Pm2AuZn (P4/mmm, no. 123) | r2SCAN | mean atomic volume: 24 Å3/atom
Be(OH)F (Pmn21) | GLLB-SC | theoretical difference between the direct and fundamental band gaps (GLLB-SC): 0.13 eV
Na2Tl (P-3m1, no. 164) | r2SCAN | theoretical VBM–CBM gap: 0.0 eV
ZnBe4S5 (Cmc21) | HSE06 | theoretical VBM–CBM gap: 4.8 eV
L12 TaRh3 (Pm-3m) | LDA | magnetization M: 0.0 Bohr magnetons per atom
RbHfF5 (Cmce) | r2SCAN | ΔEf: -3.9 eV/atom
Pd4PtGaAs (P4/mmm, no. 123) | r2SCAN | magnetization M: 0.0 Bohr magnetons per atom
Cu2CdTiSe4 (I-42m, no. 121) | r²SCAN+rVV10 (remark: without LO-TO splitting) | top zone-centre optical mode: 330 1/cm
ordered K0.5Li0.5CdBi (P-3m1, no. 164), temperature: 300, doping: 20 | r2SCAN | conductivity effective mass at an electron concentration of 10²⁰ cm⁻³ and 300 K: 0.19 m_0 | Fermi surface complexity factor at 300 K for an electron concentration of 10²⁰ cm⁻³: 1.9 | hole conductivity effective mass m*c (p = 10²⁰ cm⁻³, T = 300 K): 0.35 m_0 | p-type Fermi surface complexity factor Nv*K* at 10²⁰ cm⁻³ and 300 K: 9.1 | doping-optimized p-type power factor along the most favorable axis at 300 K for a 10 fs scattering time: 26.9 μW/(cm K²)
Tc2O7 (Pbca, no. 61) | r²SCAN+rVV10 with independent particles and HSE06's gap, at 589 nm | Δn at 589 nm (for hν < direct Eg): 0.120 | sub-direct-gap refractive index n(589 nm): 2.31
LiSrN (Pnma, no. 62) | optB86b-vdW | magnetization M: 0.0 Bohr magnetons per atom
half-Heusler LiCdP (F-43m) | r2SCAN | electronic part of the relative permittivity (εel): 9.22 | lowest optic-mode frequency ω_opt,min: 207 1/cm | maximum zone-center phonon frequency with LO-TO splitting: 352 1/cm | frequency of Li vibrating in phase with its periodic images: 289 1/cm
LuCoGa5 (P4/mmm, no. 123) | r²SCAN, from the optical spectrum | free-carrier plasma frequency ωp: 4.86 eV
2H-CdI2 (P-3m1, no. 164) | r²SCAN, of the electrons alone, at long wavelengths | refractive index: 2.120 | double refraction: 0.254 [measured: CdI2 (phase not stated): refractive index = 2.7 (at 600 nm), size of the birefringence = 0.2 (single crystal, at 650 nm, approximate, uniaxial negative)]
zircon-type ScPO4 (I41/amd) | r²SCAN+rVV10 | theoretical VBM–CBM gap: 5.2 eV [measured: optical gap = 7.0 eV (single crystal, excitonic)]
PbBrCl (Pnma) | r²SCAN+rVV10 | mean atomic volume: 27 Å3/atom
Li2PbSiO4 (I-42m, no. 121) | r²SCAN, averaged at 300 K | avg. mh*: 1.03 m_0
LiBiTe2 (Pmn2_1, no. 31) | r²SCAN+D4 | magnetization M: 0.0 Bohr magnetons per atom
Hf4CN3 (R-3m, no. 166) | r2SCAN | ρ_calc: 13.47 g/cm³ | energy above the convex hull of competing phases: 21 meV/atom | cohesive energy per atom: 7.65 eV/atom | DOS at EF: 0.26 per eV per atom
Li2AuSn2 (I4_1/amd, no. 141) | r2SCAN | ΔEf: -0.5 eV/atom
NaLiBi2Te4 (R-3m) | r2SCAN | static εr: 82
SrPb2P2 (R-3m, no. 166) | r2SCAN | ρ_calc: 6.42 g/cm³ | energy above the convex hull of competing phases: -71 meV/atom | cohesive energy per atom: 3.48 eV/atom
LiBeSb (Pnma, no. 62) | r²SCAN+rVV10 | magnetization M: 0.0 Bohr magnetons per atom
ZnUO4 (Imma, no. 74) | HSE06 | theoretical minimum direct band gap: 3.71 eV